First-principles data

| Crystal | Space group | System | expt. | Functional | Remark | Result |
|---|---|---|---|---|---|---|
| Ru₂Si | I4/mmm | - | - | DFT-r2SCAN | - | V/N 12.8 Å³ per atom |
| ZrPd2Be3 | P6/mmm | (0001) surface | - | r2SCAN+rVV10 | - | γ_surf 2.20 J/m² |
| AgTaO₃ (silver tantalate) | R-3c | - | - | MS2 | - | E_form -1.99 eV atom⁻¹ |
| Cs₄Si₄Te₃Se₇ | P2₁3 | - | - | DFT-HSE06 | - | theoretical min. direct gap 2.65 eV |
| Tl₃TaS₂ | P-6m2 | - | - | r2SCAN+rVV10 | - | V/N 23.9 Å³ per atom |
| Sr3Fe2O5Cl2 | I4/mmm | - | - | r2SCAN+U | - | mass density 4.67 g/cm^3; E_compound − E_competing phases -18 meV atom⁻¹ |
| Ti₂MoSi₂N₆ | P6₃/mmc | - | - | DFT-r2SCAN | the magnetic order is undecided | largest atomic magnetic moment 0.26 μB; spontaneous magnetization 0.13 T; abs(P(E_F)) 15 %; ferromagnetic stabilization energy relative to the lowest competing magnetic order 0.0 meV per magnetic atom |
| MoNCl | Pmmn | - | - | DFT-r2SCAN | - | elastic shear modulus 31 GPa; E 76 GPa |
| Cs₆TaVTe₈ | Pmn2₁ | - | - | r2SCAN+rVV10 | - | E_form -1.02 eV atom⁻¹ |
| BaNi₄ | P-3 | (0001) face | - | DFT-PBEsol | - | γ_surf 0.30 J/m² |
| AgP₂ (silver diphosphide) | P2₁/c | temperature: 300 | thermal conductivity 1.2 W/(m K) (polycrystal, 295 K, less the electrons' part, lattice part of the measured thermal conductivity) | r2SCAN+rVV10 | - | lattice thermal conductivity along the c axis at room temperature (BTE, r2SCAN) 1.70 W/(m K) |
| ScSbO₄ | Pmmm | - | - | DFT-r2SCAN | - | theoretical band gap 0.00 eV |
| Cu₃O | P4₂/nnm | temperature: 600, bands: hse06, doping: 21 | - | Boltzmann transport at a constant relaxation time (r2SCAN's bands fitted to HSE06's, with spin-orbit coupling) | - | Seebeck coefficient at 600 K and a hole concentration of 10²¹ cm⁻³ in the constant relaxation time approximation 73 uV/K; m*_cond (p = 10²¹ cm⁻³, T = 600 K) 1.62 m_0; Fermi surface complexity factor at a hole concentration of 10²¹ cm⁻³ and 600 K 0.7; peak thermoelectric power factor (PF) for holes at 600 K with a constant relaxation time of 10 fs 8.2 μW/(cm K²); (S²σ)_max for hole doping along the highest-PF axis (CRTA, τ = 10 fs, T = 600 K) 10.1 μW/(cm K²); ratio of the maximum p-type power factor along the best axis to the worst-axis power factor at the same carrier concentration and 600 K 2.4 |
| BeZn₃Al₄Sb₄Te₄ | Pm | - | - | r2SCAN+rVV10 | - | B_0 54 GPa |
| La2Se3O9 | P-1 | temperature: 300 | - | Boltzmann equation in PET-MAD, on a structure that the potential relaxed and DFT didn't | - | off-diagonal fraction κ_OD/κ_L at room temperature (phonon Boltzmann transport, MLFF) 32.33 %; 4ph share of the total scattering rate of heat-carrying phonons at room temperature (phonon BTE with an ML potential) 16.1 %; phonon mean-free-path at a normalised accumulated thermal conductivity of 0.5 at room temperature (Peierls–Boltzmann equation, ML interatomic potential) 11.1 nm; κ_lat (a axis, 300 K, MLIP-BTE) 1.00 W/(m K); lattice thermal conductivity along the b axis at room temperature from the Boltzmann transport equation with a machine-learning potential 1.04 W/(m K); c-axis κ_lat at room temperature from Boltzmann transport with a machine-learned force field 1.16 W/(m K) |
| RuAsP | Pmn21 | gap: HSE06, wavelength: 365, period: 100, width: 30, height: 150 | - | an index that was given by hand | with an index that was given by hand | polarization extinction ratio (PER) of the wire grid at 365 nm 59.6 dB; wire-grid polarizer transmittance at 365 nm 57 %; film n at 365 nm 4.08; k_film(365 nm) 2.58 |
| AgAuSb₂Te₄ | C2/c | - | - | DFT-r2SCAN | - | B_0 20 GPa |
| NiAlSi | F-43m | - | - | DFT-PBEsol | - | logarithmic average phonon frequency ω_log 26.6 meV; λ_L (clean limit) 31 nm; superconducting coherence length in the clean limit 7596 nm; λ × mean-squared phonon energy 350 meV² |
| Mg₃VS₄ | Pm-3m | temperature: 300 | - | Boltzmann equation in r2SCAN+rVV10 | without scattering by spins | isotropically averaged lattice contribution to the thermal conductivity at room temperature (vdW-corrected r2SCAN) 22.1 W/(m K); lattice thermal conductivity along the least conductive direction at room temperature (BTE, r2SCAN) 22.06 W/(m K); max-to-min anisotropy ratio of the phonon thermal conductivity at room temperature from r²SCAN BTE calculations 1.00 |
| ZnGaPS | R3m | - | - | DFT-HSE06 | - | theoretical band gap 2.78 eV |
| Rb₁₂BaSn₅I₁₂ | P3m1 | - | - | DFT-r2SCAN | - | theoretical band gap 0.00 eV |
| Si2ON2 | Cmc21 | - | volume 11.82 Å³/atom (diffraction) | r2SCAN+rVV10 | - | V/N 11.8 Å³ per atom |
| Cu₂CdTiSe₄ | Pmn2₁ | - | - | HSEsol | - | ε_∞ 8.47; min ω_opt(Γ) 38 cm-1; frequency of the highest optical mode at the Γ point (LO–TO splitting included) 362 cm-1 |
| Ni₄Be₃Ga | Im-3m | - | - | DFT-PBEsol | - | B_0 192 GPa |
| Ca8FeGe | P4/nmm | (001) surface | - | DFT-r2SCAN | - | γ_surf 0.45 J/m² |
| ordered Sn₀.₅Ge₀.₅Se | Pmn2₁ | (001) face | - | r2SCAN+rVV10 | - | γ_surf 0.36 J/m² |
| Zn₃TeSe₂ | Cc | - | - | r2SCAN+rVV10 | - | mass density 5.50 g/cm^3; E_compound − E_competing phases 14 meV atom⁻¹; cohesive energy 2.88 eV atom⁻¹ |
| ZnBi₂ | P4₁2₁2 | (001) face | - | DFT-r2SCAN | - | VBM depth below vacuum 4.16 eV |
| TiNbS₃ | P3m1 | - | - | DFT-r2SCAN | - | elastic shear modulus 29 GPa; E 72 GPa |
| SiTe₂ (silicon ditelluride) | I-42d | (112) face | - | DFT-r2SCAN | - | γ_surf 0.40 J/m² |
| DyGaAl | P6₃/mmc | (11-20) face | - | DFT-r2SCAN | - | WF 4.25 eV |
| PbPt2S3 | P41212 | temperature: 300, mass of: Pb, mass: 137.3 | - | Boltzmann equation in r2SCAN, with Pb's mass set to 137.3 | - | share of κ_lat due to interband phonon tunnelling at room temperature (r2SCAN, Boltzmann equation, mass substitution on one element) 5.53 %; four-phonon scattering fraction for heat-carrying modes at room temperature from the Boltzmann transport equation with r2SCAN and an altered atomic mass for one element 9.8 %; mean free path Λ_50 at which the normalized cumulative κ_lat reaches 0.5 (r²SCAN BTE, one element's mass modified, T = 300 K) 17.5 nm; BTE-calculated LTC along the a axis at room temperature using r2SCAN with one element assigned a different mass 3.07 W/(m K); b-axis lattice thermal conductivity at room temperature (BTE, r2SCAN) with the atomic mass of one element changed 3.07 W/(m K); κ_L along c at room temperature (r2SCAN BTE, mass of one atomic species changed) 1.88 W/(m K) |